Computed values

Crystal & Symmetry & Case & experiment & Functional & Remark & Result \\
\hline
Fe$_{13}$Si$_2$ & P-1, No. 2 & - & - & DFT (r2SCAN) & - & max. atomic moment 2.75 μ_B; magnetization 2.19 T; absolute DOS spin polarization at E$_F$ 30 %; energetic preference for ferromagnetism over the lowest-lying alternative ordering 55 meV per magnetic atom \\
IrGa2 & Cmcm & - & volume 15.32 Å³/atom (diffraction) & r2SCAN+rVV10 & - & atomic volume 15.2 Å^3/atom \\
strontium yttrium oxide & Pnma, No. 62 & - & thermal conductivity 7.6 W/(m K) (polycrystal, 300 K, 98.8% dense, laser flash) & DFT (r2SCAN) & - & aa component of the lattice thermal conductivity tensor at 300 K (BTE with r2SCAN force constants) 3.11 W/(m K); component of the lattice thermal conductivity tensor along b at 300 K (DFT-r2SCAN, BTE) 7.19 W/(m K); κ$_L$ along c at 300 K (r2SCAN-BTE) 2.93 W/(m K); cutoff MFP giving half of the total lattice thermal conductivity at 300 K by the BTE with the r2SCAN meta-GGA 19.0 nm; isotopically pure average lattice thermal conductivity at 300 K (r2SCAN, BTE) 4.42 W/(m K); Γ$_{4ph}$/Γ$_{total}$ of heat-carrying phonons at 300 K (r2SCAN, BTE) 10.8 % \\
Zn$_2$Cr$_5$(PO$_4$)$_6$ & P-1, No. 2 & - & - & Boltzmann equation in r2SCAN+U & without scattering by spins & κ$_L$,max/κ$_L$,min at 300 K from the r²SCAN+U phonon BTE 1.19; lattice thermal conductivity along the least conductive direction at 300 K (BTE, r2SCAN+U) 4.51 W/(m K); κ$_l$,avg (300 K, phonon BTE, r2SCAN+U) 5.01 W/(m K); r2SCAN+U direction-averaged lattice thermal conductivity κ$_L$ for 50 nm grains at 300 K 2.8 W/(m K) \\
BaSeF & Cmce, No. 64 & - & - & DFT (r2SCAN) & - & bulk modulus B 48 GPa \\
GaSiO$_3$ & P-31m, No. 162 & - & - & the Wannier-Mott model (on r2SCAN's masses and permittivity) & - & E$_b$ (Wannier-Mott) 0.310 eV; Wannier-Mott exciton radius 7.0 angstrom \\
CaPb$_2$O$_3$ & Pnma, No. 62 & temperature: 300, mass of: Pb, mass: 118.7 & - & Boltzmann equation in r2SCAN+rVV10, with Pb's mass set to 118.7 & - & share of κ$_{lat}$ due to interband phonon tunnelling at 300 K (r2SCAN, Boltzmann equation, mass substitution on one element) 4.16 %; four-phonon contribution to the total scattering rate of heat-carrying phonons at 300 K with one element's mass modified (BTE, r2SCAN) 9.0 %; phonon mean free path at 50% cumulative lattice thermal conductivity at 300 K (BTE, r2SCAN, one element's mass changed) 50.5 nm; BTE-calculated LTC along the a axis at 300 K using r2SCAN with one element assigned a different mass 7.28 W/(m K); r2SCAN lattice thermal conductivity κ$_{lat}$ in the b direction at 300 K from the Boltzmann transport equation with one element's mass altered 1.63 W/(m K); r²SCAN Boltzmann transport lattice thermal conductivity κ$_{lat}$ along c at 300 K with an artificial mass for one element 4.43 W/(m K) \\
LaRhAl$_6$ & P4/mmm, No. 123 & - & - & r2SCAN+rVV10 & - & elastic shear modulus 57 GPa; elastic modulus 142 GPa \\
CdSiN$_2$ & Pna2$_1$, No. 33 & - & - & Boltzmann equation in r2SCAN & - & r2SCAN BTE coherent share of κ$_{lat}$ at 300 K 1.03 %; κ$_L$ anisotropy (max/min) at 300 K from the r²SCAN phonon BTE 1.20; minimum over directions of the lattice thermal conductivity κ$_l$ at 300 K from r2SCAN Boltzmann transport 24.00 W/(m K); mean ratio of phonon line width to phonon frequency at 300 K (DFT-BTE, r2SCAN) 0.85 %; mean κ$_{lat}$ at T = 300 K obtained by solving the phonon Boltzmann equation with r2SCAN force constants 26.56 W/(m K) \\
Ho$_2$Ir$_2$Si(1 1 0) surface & C2/c, No. 15 & - & - & DFT (r2SCAN) & - & electron work function 2.81 eV \\
MgHgSi2As4 & I-4 & temperature: 300, grain: 50, mass of: Hg, mass: 24.3 & - & Boltzmann equation in r2SCAN, with Hg's mass set to 24.3 & - & average lattice thermal conductivity at 300 K (BTE, r2SCAN) with the atomic mass of one element changed 9.21 W/(m K); r2SCAN Boltzmann-transport lattice thermal conductivity κ$_l$ along the best-conducting direction at 300 K after mass substitution on one element 9.75 W/(m K); κ$_{lat}$ along the lowest-conductivity axis (T = 300 K, BTE, r²SCAN, mass of one atomic species changed) 8.11 W/(m K); ratio of maximum to minimum directional lattice thermal conductivity at 300 K from the Boltzmann transport equation with r2SCAN and an altered atomic mass for one element 1.20; orientationally averaged lattice thermal conductivity κ$_l$ at 300 K with monoisotopic elements and mass substitution on one species (Peierls–Boltzmann equation, r2SCAN) 9.26 W/(m K); r²SCAN BTE mode-averaged phonon linewidth normalized by frequency at 300 K with mass substitution on one element 0.98 % \\
zinc silicate phase III(1 0 0) surface & - & - & - & DFT (r2SCAN) & - & surface energy per unit area 0.96 J m-2 \\
Cu2ZnSiS4 & Pmn21 & - & smallest direct gap 3.32 eV (wurtz-stannite, 300 K) & hybrid DFT (HSE06) & - & calculated smallest direct gap 2.67 eV \\
Ge(TeO$_3$)$_2$ & P2$_1$/c, No. 14 & - & - & HSEsol & - & calculated smallest direct gap 5.46 eV; calculated band gap including spin-orbit coupling 5.29 eV; ρ 5.30 g/cm³; energy relative to the most stable decomposition products -4 meV atom⁻¹ \\
Si$_5$Se$_6$ & R-3m, No. 166 & no spin & - & r2SCAN+D4 & - & formation energy -0.05 eV/atom \\
BiAuO$_2$ & P2$_1$/m, No. 11 & - & - & DFT (r2SCAN) & - & calculated bandgap energy 1.31 eV \\